Simulation summary

* Tm$_6$GaSb$_2$ (P-62m, hexagonal): r2SCAN meta-GGA (remark: 4f moments left out; the magnetic order is undecided) largest site-resolved magnetic moment 0.32 μB, μ_0M_s 0.22 T, absolute value of the spin polarization at E$_F$ 46 %, min(E$_{non}$-FM) − E$_{FM}$ 3 meV per magnetic atom
* La2ZnRhO6 (P21/c): r2SCAN meta-GGA (remark: the magnetic order is undecided) largest site-resolved magnetic moment 0.52 μB, μ_0M_s 0.09 T, min(E$_{non}$-FM) − E$_{FM}$ 1 meV per magnetic atom
* Ba$_2$MgIr$_2$ (C2/m, monoclinic): r2SCAN+rVV10 (remark: the magnetic order is undecided) largest site-resolved magnetic moment 0.23 μB, μ_0M_s 0.00 T, absolute value of the spin polarization at E$_F$ 0.00 %, min(E$_{non}$-FM) − E$_{FM}$ -2 meV per magnetic atom
* Gd$_4$Cr$_4$SiO$_{20}$ (I4$_1$/amd, tetragonal): r2SCAN meta-GGA (remark: the magnetic order is undecided) largest site-resolved magnetic moment 6.88 μB, μ_0M_s 0.00 T, min(E$_{non}$-FM) − E$_{FM}$ -1 meV per magnetic atom
* Fe$_9$Zn (R-3m, rhombohedral): r2SCAN meta-GGA largest site-resolved magnetic moment 2.82 μB, μ_0M_s 2.30 T, absolute value of the spin polarization at E$_F$ 64 %, min(E$_{non}$-FM) − E$_{FM}$ 37 meV per magnetic atom
* Ba$_4$IrO$_7$ (C2, monoclinic): r2SCAN meta-GGA largest site-resolved magnetic moment 1.14 μB, μ_0M_s 0.00 T, min(E$_{non}$-FM) − E$_{FM}$ -10 meV per magnetic atom
* Ag8Ru8O27 (P-4m2): r2SCAN meta-GGA largest site-resolved magnetic moment 1.13 μB, μ_0M_s 0.00 T, absolute value of the spin polarization at E$_F$ 0.00 %, min(E$_{non}$-FM) − E$_{FM}$ -23 meV per magnetic atom
* BaNb$_8$O$_{14}$ (P-3m1, trigonal): r2SCAN meta-GGA (remark: the magnetic order is undecided) largest site-resolved magnetic moment 0.22 μB, μ_0M_s 0.04 T, absolute value of the spin polarization at E$_F$ 21 %, min(E$_{non}$-FM) − E$_{FM}$ -1 meV per magnetic atom
* Bi3SnO7 (C2221): r2SCAN+rVV10 largest site-resolved magnetic moment 0.22 μB, μ_0M_s 0.00 T, min(E$_{non}$-FM) − E$_{FM}$ -5 meV per magnetic atom
* LaCo (R-3m, rhombohedral): r2SCAN meta-GGA largest site-resolved magnetic moment 1.73 μB, μ_0M_s 0.44 T, absolute value of the spin polarization at E$_F$ 25 %, min(E$_{non}$-FM) − E$_{FM}$ 23.7 meV per magnetic atom
* CaYMnNbO$_6$ (Pc, monoclinic): r2SCAN meta-GGA largest site-resolved magnetic moment 4.10 μB, μ_0M_s 0.00 T, min(E$_{non}$-FM) − E$_{FM}$ -11 meV per magnetic atom
* HfTiTl$_2$ (I4/mmm, tetragonal): r2SCAN meta-GGA largest site-resolved magnetic moment 0.86 μB, μ_0M_s 0.00 T, absolute value of the spin polarization at E$_F$ 0.00 %, min(E$_{non}$-FM) − E$_{FM}$ -17.3 meV per magnetic atom
* manganese pyroarsenate (Mn$_2$As$_2$O$_7$) (C2/c, monoclinic): r2SCAN meta-GGA largest site-resolved magnetic moment 4.17 μB, μ_0M_s 0.00 T, min(E$_{non}$-FM) − E$_{FM}$ -12 meV per magnetic atom
* LiNb$_8$O$_{10}$ (Pmmm, orthorhombic): r2SCAN meta-GGA (remark: the magnetic order is undecided) largest site-resolved magnetic moment 0.26 μB, μ_0M_s 0.00 T, absolute value of the spin polarization at E$_F$ 0.00 %, min(E$_{non}$-FM) − E$_{FM}$ -3 meV per magnetic atom
* GdZr$_6$WO$_{16}$ (I-4m2, tetragonal): r2SCAN meta-GGA (remark: the magnetic order is undecided) largest site-resolved magnetic moment 6.88 μB, μ_0M_s 0.34 T, min(E$_{non}$-FM) − E$_{FM}$ -2 meV per magnetic atom
* Gd$_3$Si$_2$O$_8$Br (Ima2, orthorhombic): r2SCAN meta-GGA largest site-resolved magnetic moment 6.88 μB, μ_0M_s 0.00 T, min(E$_{non}$-FM) − E$_{FM}$ -2 meV per magnetic atom
* Na6VO4(O2)2 (P21/m): HSE06 hybrid DFT (remark: the magnetic order is undecided) largest site-resolved magnetic moment 0.19 μB, μ_0M_s 0.05 T, min(E$_{non}$-FM) − E$_{FM}$ 0.0 meV per magnetic atom
* CaLaN$_3$ (Cmcm, orthorhombic): r2SCAN meta-GGA largest site-resolved magnetic moment 0.26 μB, μ_0M_s 0.00 T, absolute value of the spin polarization at E$_F$ 0.00 %, min(E$_{non}$-FM) − E$_{FM}$ -37 meV per magnetic atom
* Y2Co17 (P63/mmc): r2SCAN meta-GGA largest site-resolved magnetic moment 1.93 μB, μ_0M_s 1.39 T, absolute value of the spin polarization at E$_F$ 67 %, min(E$_{non}$-FM) − E$_{FM}$ 90 meV per magnetic atom [experiment: saturation magnetisation 1.27 T (Th2Ni17 type, 298 K)]
* CoTa$_2$F$_{12}$·2H$_2$O (P-1, triclinic): r2SCAN+U+rVV10 (remark: the magnetic order is undecided) largest site-resolved magnetic moment 2.63 μB, μ_0M_s 0.14 T, min(E$_{non}$-FM) − E$_{FM}$ -1 meV per magnetic atom
* Ba16Y7AuMo8O48 (C2/m): r2SCAN+U (remark: the magnetic order is undecided) largest site-resolved magnetic moment 0.54 μB, μ_0M_s 0.06 T, min(E$_{non}$-FM) − E$_{FM}$ 0.0 meV per magnetic atom
* Li3FeN2 (Ibam): r2SCAN meta-GGA largest site-resolved magnetic moment 2.97 μB, μ_0M_s 0.00 T, min(E$_{non}$-FM) − E$_{FM}$ -747 meV per magnetic atom
* Co2VAl (Fm-3m): r2SCAN meta-GGA largest site-resolved magnetic moment 1.12 μB, μ_0M_s 0.50 T, absolute value of the spin polarization at E$_F$ 100 %, min(E$_{non}$-FM) − E$_{FM}$ 106 meV per magnetic atom [experiment: ordered moment 0.92 μB (for Co), saturation moment per atom 0.412 μB (L2_1/B2, partial B2 disorder)]
* Ru$_2$PtGa$_4$ (Amm2, orthorhombic): r2SCAN meta-GGA (remark: the magnetic order is undecided) largest site-resolved magnetic moment 0.47 μB, μ_0M_s 0.03 T, absolute value of the spin polarization at E$_F$ 36 %, min(E$_{non}$-FM) − E$_{FM}$ 1 meV per magnetic atom